{"formula": "O4TaTi", "sg": "No. 109", "xc": "PBEsol", "remark": "doubtful: it includes the strain energy of another functional's geometry", "formation enthalpy [eV atom⁻¹]": -2.91}
{"formula": "MgO6Sn2Zn", "sg": "No. 146", "xc": "revPBE", "remark": "doubtful: it includes the strain energy of another functional's geometry", "formation enthalpy [eV atom⁻¹]": -1.59}
{"formula": "Hf3NbS8", "sg": "I-42m", "xc": "SevenNet-l3i5 (machine-learned potential)", "formation enthalpy [eV atom⁻¹]": -1.16}
{"formula": "WS3 (tungsten trisulfide)", "sg": "No. 129", "xc": "r²SCAN", "remark": "doubtful: it includes the strain energy of another functional's geometry", "formation enthalpy [eV atom⁻¹]": -0.11}
{"formula": "CdMgO3Zn", "sg": "No. 4", "xc": "vdW-DF-C09", "remark": "doubtful: it includes the strain energy of another functional's geometry", "formation enthalpy [eV atom⁻¹]": -1.88}
{"formula": "CaO6SrZr2", "sg": "No. 123", "xc": "PBEsol", "formation enthalpy [eV atom⁻¹]": -3.30}
{"formula": "RhO2 (rhodium dioxide)", "sg": "No. 225", "lab value": "RhO2 (P42/mnm): formation enthalpy -245 kJ/mol (extrapolated from measurements at 850 to 1,050 K, at 298 K, from a solid-state electrochemical cell's emf)", "xc": "MACE-MPA-0 (machine-learned potential)", "formation enthalpy [eV atom⁻¹]": -0.65}
{"formula": "Pb3ZrTi2O9", "sg": "Pm", "xc": "LDA", "remark": "doubtful: it includes the strain energy of another functional's geometry", "formation enthalpy [eV atom⁻¹]": -2.62}
{"formula": "LiInCl4", "sg": "R-3m", "xc": "PBE+D3(BJ)", "formation enthalpy [eV atom⁻¹]": -1.25}
{"formula": "GeHfO4", "sg": "No. 186", "xc": "LDA", "remark": "doubtful: it includes the strain energy of another functional's geometry", "formation enthalpy [eV atom⁻¹]": -2.68}
{"formula": "AgMo", "sg": "No. 166", "xc": "LDA", "formation enthalpy [eV atom⁻¹]": 0.46}
{"formula": "S6WZn3", "sg": "No. 225", "xc": "LDA", "remark": "doubtful: it includes the strain energy of another functional's geometry", "formation enthalpy [eV atom⁻¹]": 0.22}
{"formula": "AsGaInSb", "sg": "No. 156", "xc": "PET-MAD-S 1.6 (machine-learned potential)", "formation enthalpy [eV atom⁻¹]": -0.30}
{"formula": "O4TaV", "sg": "No. 65", "xc": "PBEsol", "formation enthalpy [eV atom⁻¹]": -2.62}
{"formula": "HgN2Sn", "sg": "No. 187", "xc": "LDA", "remark": "doubtful: it includes the strain energy of another functional's geometry", "formation enthalpy [eV atom⁻¹]": 0.92}
{"formula": "FeBiCl", "sg": "Pmn21", "xc": "PBE", "remark": "doubtful: it includes the strain energy of another functional's geometry", "formation enthalpy [eV atom⁻¹]": -0.05}
{"formula": "NbP2 (niobium diphosphide)", "sg": "No. 12", "xc": "SevenNet-0 (machine-learned potential)", "remark": "doubtful: it relaxed to a cell whose proportions differ from the given one's by over 8%", "formation enthalpy [eV atom⁻¹]": -0.71}
{"formula": "As2Br3P5", "sg": "No. 8", "xc": "PBE+D3(BJ)", "formation enthalpy [eV atom⁻¹]": -0.08}
{"formula": "I2KNaO8", "sg": "No. 166", "xc": "PBEsol", "remark": "doubtful", "formation enthalpy [eV atom⁻¹]": -0.75}
{"formula": "Ti4Al2CO", "sg": "P-3m1", "xc": "SCAN", "remark": "doubtful: it includes the strain energy of another functional's geometry", "formation enthalpy [eV atom⁻¹]": -1.21}
{"formula": "Pb4SSe2Te", "sg": "R3m", "xc": "PET-OMat-S (machine-learned potential)", "formation enthalpy [eV atom⁻¹]": -0.52}
{"formula": "Ge3MoSi3W2", "sg": "No. 107", "xc": "PET-MAD-S 1.6 (machine-learned potential)", "formation enthalpy [eV atom⁻¹]": -0.14}
{"formula": "MgCu4S5", "sg": "I-4", "xc": "r²SCAN", "formation enthalpy [eV atom⁻¹]": -0.51}
{"formula": "D03 Fe3Ga", "sg": "Fm-3m", "case": "spins ferromagnetic", "xc": "revPBE", "formation enthalpy [eV atom⁻¹]": -0.08}